Calculated properties

compound, symmetry, method, result, observed
Nb4Sr5O15, "P-3c1, no. 165", GW (G0W0 from r2SCAN), calculated band gap 4.77 eV, "optical gap 4.04 eV (at an unstated temperature, from the onset of diffuse reflectance, on a powder)"
InGdF6, "Fm-3m, no. 225", DFT (r2SCAN), formation energy from the elements -3.54 eV per atom, -
CaBaGeS4, "P2_1/m, no. 11", r2SCAN+rVV10 shifted to the HSE06 gap, refractive index along the b axis at 589 nm 2.28; index of refraction at 29° to the a-axis for a wavelength of 589 nm 2.30; principal refractive index at 589 nm (axis inclined 11° to c) 2.33, -
full-Heusler AuBa2Sb, -, r2SCAN+rVV10, 11 component of the elastic stiffness tensor in Voigt notation 70.1 GPa; 12 component of the elastic stiffness tensor in Voigt notation 20.2 GPa; 44 component of the elastic stiffness tensor in Voigt notation 16.5 GPa, -
U3PaRb2O12, "R-3m, no. 166", DFT (r2SCAN), U 6d PDOS per atom integrated over occupied states 1.6; barycentre of the filled part of the U 6d band referenced to the Fermi energy -4.98 eV; U 5f PDOS per atom integrated over occupied states 2.5; barycentre of the filled part of the U 5f band referenced to the Fermi energy -3.39 eV; O 2p PDOS per atom integrated over occupied states 4.6; barycentre of the filled part of the O 2p band referenced to the Fermi energy -3.89 eV, -
AlRh5Nb2, "Pbam, no. 55", DFT (r2SCAN), 11 component of the elastic stiffness tensor in Voigt notation 415 GPa; 12 component of the elastic stiffness tensor in Voigt notation 137 GPa; 13 component of the elastic stiffness tensor in Voigt notation 185 GPa; 22 component of the elastic stiffness tensor in Voigt notation 408 GPa; 23 component of the elastic stiffness tensor in Voigt notation 199 GPa; 33 component of the elastic stiffness tensor in Voigt notation 357 GPa, -
NiIr5, Amm2, DFT (r2SCAN), avg. Bader vol. (Ni) 9.8 Å³; avg. Bader vol. (Ir) 14.5 Å³, -
Ca2Ni6AlSi, R-3, DFT (r2SCAN), absorption cross section per unit volume of a small sphere in water from 400 to 700 nm 20 μm²/μm³; absorption cross section per unit volume of a small sphere in water from 700 to 1350 nm 5.2 μm²/μm³, -
Tc2LiNa3O6, "C2/m, no. 12", DFT (r2SCAN), calculated minimum direct band gap 2.23 eV, -
InScY6, "P4/mmm, no. 123", DFT (r2SCAN), volume per atom 30.2 Å³ per atom, -
Zr2PuK3Te6, "C2/m, no. 12", r2SCAN+rVV10, main component Vzz of the EFG tensor at Zr -2.65 ×10²¹ V/m²; asymmetry parameter of the electric field gradient at Zr 0.07; magnitude of the Zr quadrupole coupling constant 11.3 MHz; highest Zr NQR frequency 3.38 MHz, -
Ga2TeSe2, "Cc, no. 9", r2SCAN + spin-orbit coupling, spin-splitting energy ΔE (VB) 44 meV; VB spin-splitting coefficient α 0.54 eV Å; spin splitting ΔCB 0.00 meV; CB spin-splitting coefficient α 0.19 eV Å, -
Co2Ca2As2N, "C2/m, no. 12", DFT (r2SCAN), formation energy from the elements -0.77 eV per atom, -
BeAg2GeO4, "I-4, no. 82", DFT (r2SCAN), formation energy from the elements -1.48 eV per atom, -
CuRb2Cl2F2, "I4/mmm, no. 139", r2SCAN+U, nearest-neighbour bond length d(Cu–F) 2.24 angstrom; nearest-neighbour bond length d(Cu–Cl) 2.27 angstrom; nearest-neighbour bond length d(Rb–F) 2.89 angstrom, -
NaInCr2O8·2H2O, "C2/m, no. 12", DFT (r2SCAN), In 5s PDOS per atom integrated over occupied states 0.5; occupied In 5s band centre relative to the VBM -5.84 eV; In 5p PDOS per atom integrated over occupied states 0.7; occupied In 5p band centre relative to the VBM -3.93 eV; Cr 3d PDOS per atom integrated over occupied states 3.9; occupied Cr 3d band centre relative to the VBM -3.51 eV, -